Computed values

| Formula | Space group | System | Method | Remark | Result | observed |
|---|---|---|---|---|---|---|
| SnSb2O6 | C2/c | -2.4% biaxial strain in the (001) plane, other dimensions held | SOGGA11 | - | theoretical energy band gap 0.00 eV | - |
| 3R-tantalum carbosulfide | - | +3% biaxial strain in the (0001) plane | OFR2 | - | electronic DOS in a window of about ±0.2 eV centered on the Fermi energy 0.290 states/eV per atom | - |
| manganese fluorotitanate | P-1 | -2% biaxial strain in the (010) plane | r2SCAN meta-GGA | - | theoretical energy band gap 1.76 eV | - |
| C2H5N7O4 | P21/c | at 1.5 GPa | CHGNet 0.3.0+D3(BJ) (machine-learned potential) | doubtful: it relaxed to a cell whose proportions differ from the given one's by over 8% | atomic volume 8.7 A^3/atom | C2H5N7O4 (P21/c) at ambient pressure: volume 9.37 Å³/atom (153 K, diffraction) |
| CuGeF4 | C2/c | - | r2SCAN meta-GGA | - | a-axis lattice constant 7.139 Å; unit-cell parameter b 11.20 Å; lattice parameter c 5.086 Å; volumetric mass density 4.341 g cm⁻³; mean nearest-neighbor separation 1.905 Å; lattice parameter β (conventional cell) 127.0 deg | - |
| BaSrZnP2 | Cmc21 | - | DFT-LDA | - | atomic volume 25.4 A^3/atom | - |
| Y3Pd2Cd | P4/mmm | - | optB86b-vdW | - | electronic DOS in a window of about ±0.2 eV centered on the Fermi energy 0.682 states/eV per atom | - |
| Ba2ZnAsBi | Cmc21 | - | HSE06 hybrid DFT | - | theoretical energy band gap 0.00 eV | - |